Calculated properties

When TiWB$_4$ in P6/mmm, #191 is calculated with r2SCAN, the TDDFT absorption depth at 30.4 nm is 16.8 nm, the TDDFT absorption depth at 58.4 nm is 6.7 nm, the reflectivity at 30.4 nm (TDDFT) is 0.65 % and the reflectivity at 58.4 nm (TDDFT) is 41.9 %. When Lu$_2$BiAs in P6$_3$/mmc, #194 is calculated with phonons alone in r2SCAN, at 300 K, the electron mean free path λ at 300 K (r2SCAN) is 17.3 nm. We ran r2SCAN on CuAuCl$_4$ in C2/c, #15 and found that its m$_h$* along the heaviest direction is 29.86 m_0, its energy separation to the next band at the valence band maximum is 0.04 eV, its closest approach in energy of the next band to the lowest conduction band in the vicinity of the CBM is 0.35 eV, its smallest energy separation to the next band among states near the valence band maximum is 0.00 eV and its r2SCAN limited electron DOS effective mass is 1.30 m_0. When ZnAlSbSe in Pmn2$_1$, #31 is calculated with r2SCAN, the CBM effective mass is 0.16 m_0. We ran r2SCAN on Cs2NiP2 in Cmcm and found that its calculated Kane energy E$_P$ of the lowest direct interband transition is 0.00 eV and its calculated optical absorption edge minus bandgap is 0.43 eV. We ran r2SCAN+rVV10 on Ge$_4$HBr$_3$·2H$_2$O in P1, #1 (remark: or more) and found that its m*$_e$ along the heaviest axis is 50 m_0. When NaScS$_2$ in P6$_3$/mmc, #194 is calculated with r2SCAN, the magnetic moment per atom is 0.00 μB/atom. We ran r2SCAN+D4 on ZrGeTe$_4$ in Cmc2$_1$, #36 and found that its DOS effective mass of electrons m$_{de}$ is 0.70 m_0, its closest approach in energy of the next band to the lowest conduction band in the vicinity of the CBM is 0.00 eV, its electron effective mass in the lightest direction is 0.34 m_0, its m*$_e$ along the heaviest axis is 0.55 m_0, its interband spacing to the next-higher band at the electron band edge is 0.00 eV and its hole DOS mass is 0.53 m_0. When Ag$_5$BrF$_4$ in R$\bar{3}$m, #166 is calculated with r2SCAN+rVV10, the −ε′/ε″ (1550 nm) is 0.00, the reflectivity at 1550 nm is 15 % and the polarization contrast in reflectance at 1550 nm is 1 points. We ran r2SCAN on Tc2Be in I4/mcm and found that its enthalpy of formation is -0.29 eV/atom. When MoBe$_{12}$ in I4/mmm, #139 is calculated with r2SCAN, from the Fermi surface, the directionally averaged Drude plasma energy is 4.03 eV. We ran r2SCAN on NbN in Fm$\bar{3}$m, #225 and found that its calculated band-gap energy is 0.00 eV. Experiment gives NbN (Fm-3m) a band gap of 0 eV (a metal, no gap). When CaSnTe$_2$ in Pm, #6 is calculated with r2SCAN+rVV10, the D$_{calc}$ is 5.35 g/cc, the energy above the lowest-energy combination of other phases is 10 meV atom⁻¹ and the cohesive energy E$_c$ is 3.77 eV/atom. When tetragonal PbTiO$_3$ is calculated with HSE06, the calculated E$_g$^dir is 3.57 eV. When SbSeBr in F$\bar{4}$3m, #216 is calculated with r2SCAN+rVV10, averaged at 300 K, the ⟨m$_h$*⟩ is 3.256 m_0. We ran r2SCAN+rVV10, averaged at 300 K on TlGe$_2$IBr$_4$ in I4/mcm, #140 and found that its ⟨m$_h$*⟩ is 1.36 m_0.